Computed values

* (11$\bar{2}$0)-oriented Al$_{3}$AsSb$_{2}$ surface (space group #156), film thickness 10.6 Å: PBE+D3(BJ) computed band gap E$_{g}$ 0.55 eV
* ZrGaH3 (space group Cmcm), (001) surface, 8.2 Å film: LDA computed band gap E$_{g}$ 0.00 eV
* (010)-oriented Al$_{2}$GaPAs$_{2}$ surface (space group #44), film thickness 6.0 Å: HSE06@PBE computed band gap E$_{g}$ 1.12 eV
* NbTiSiGe (space group #8): revPBE computed band gap E$_{g}$ 0.00 eV
* Si4C3Ge (space group Cm): PBEsol computed band gap E$_{g}$ 0.00 eV
* Bi2SeTe2 (space group R3m), sheet, 3 layers: LDA computed band gap E$_{g}$ 0.21 eV; vs expt.: bulk Bi2SeTe2 (kawazulite, rhombohedral tetradymite-type, R-3m): band gap = 0.3 eV (single crystal, 295 K, infrared reflectance with Kramers-Kronig analysis)
* BiRh, thin (10$\bar{1}$0)-oriented layer, thickness of about 7 Å, with substitution of the outermost Bi by Sn: PBE computed band gap E$_{g}$ 0.00 eV
* HfZrTi2O8 (space group C222): r²SCANh computed band gap E$_{g}$ 3.44 eV
* (010)-oriented SnGeO$_{4}$ surface (space group #14), film thickness 4.7 Å: PBEsol computed band gap E$_{g}$ 1.84 eV
* chalcopyrite ZnGeP2 (space group I-42d), (110) surface, 7.8 Å film: HSE06 computed band gap E$_{g}$ 1.38 eV; vs expt.: bulk ZnGeP2 (I-42d): band gap = 2.0 eV (single crystal, absorption edge and electroreflectance)
* Sn$_{2}$CuAu (space group #164): revPBE+D3(BJ) computed band gap E$_{g}$ 0.00 eV
* MoW$_{2}$Si$_{6}$ (space group #21): HSE03 computed band gap E$_{g}$ 0.19 eV
* (010)-oriented BiSrBa surface (space group #44), film thickness 10.4 Å: r²SCAN computed band gap E$_{g}$ 0.00 eV
* Ga$_{2}$InN$_{3}$ (space group #193): LDA computed band gap E$_{g}$ 0.70 eV
* AlN, sheet: PBEsol computed band gap E$_{g}$ 2.98 eV
* YLaO$_{3}$ (space group #11): PBE0 computed band gap E$_{g}$ 6.24 eV
* Ni2GeSi, (010) film, about 12 Å thick (on the ordered crystal's own axes), with Sn for the outermost Ge: r²SCAN computed band gap E$_{g}$ 0.00 eV
* SnGe$_{2}$Se$_{3}$ (space group #8): r²SCAN computed band gap E$_{g}$ 0.31 eV
* (010)-oriented PdPtSi$_{2}$ surface (space group #26), film thickness 12.1 Å: PBEsol computed band gap E$_{g}$ 0.00 eV
* BN (space group #187), atomically thin sheet, number of layers: 3: LDA computed band gap E$_{g}$ 4.27 eV; vs expt.: BN (P-6m2): optical gap = 6.15 eV (nanostructure, 1 layer, 4 K, deep-UV reflectance contrast)
* InBiS$_{3}$ (space group #8): GW (G0W0 from PBE) computed band gap E$_{g}$ 1.77 eV; vs expt.: InBiS3 (Pnma): band gap = 1.3 eV (film, 500 nm, optical absorption)
* ZrHf$_{2}$STe$_{5}$ (space group #8): LDA computed band gap E$_{g}$ 0.00 eV
* BaHCl, (100) film, about 9 Å thick, with Sr for the outermost Ba: HSE06@PBE computed band gap E$_{g}$ 5.13 eV
* ZrSiC2 (space group R3m), (11-20) surface, 9.9 Å film: HSE06 computed band gap E$_{g}$ 1.46 eV